Calculated properties

BaPtF₄ in I4/mcm, no. 140 by DFT (r2SCAN) → mass density 6.43 g/cc, energy above the convex hull of competing phases 114 meV atom⁻¹, cohesion energy 4.59 eV/atom
KPdRhF₆ in Pmmm, no. 47 by hybrid DFT (HSE06) → magnetic moment 0.00 μ_B/atom
ScCrFeSi₂ in Cmme, no. 67 by DFT (r2SCAN) → ΔH_f -0.46 eV/atom
PdRuO₄ in Cmmm, no. 65 by DFT (r2SCAN) → ΔH_f -0.84 eV/atom
ordered Ba₀.₅Sr₁.₅NbMoO₆ in P-4, no. 81 by r²SCAN+rVV10 → magnetic moment 0.00 μ_B/atom
zircon-type LuPO4 in I41/amd by hybrid DFT (HSE06) → calculated E_gap 7.99 eV [expt.: optical gap 8.6 eV (host exciton creation energy)]
Ta₄AlGe in P4/mcc, no. 124 by DFT (PBE) → ΔH_f -0.24 eV/atom
MnFeO2(OH)2 in P21 by DFT (r2SCAN) → ΔH_f -1.57 eV/atom
PdPtSi in P4/nmm, no. 129, spin-unpolarized by DFT (r2SCAN) → ΔH_f -0.66 eV/atom
TlTaF6 in Fm-3m by r²SCAN0 → calculated E_gap 7.56 eV
MgAg₃Ga₂ in Immm, no. 71, spin-unpolarized by DFT (r2SCAN) → atomic volume 17.2 Å³ per atom
Na₃Co₃Ge₂O₁₀ in Cm, no. 8, spin-unpolarized by DFT (r2SCAN) → calculated E_g (direct) 2.33 eV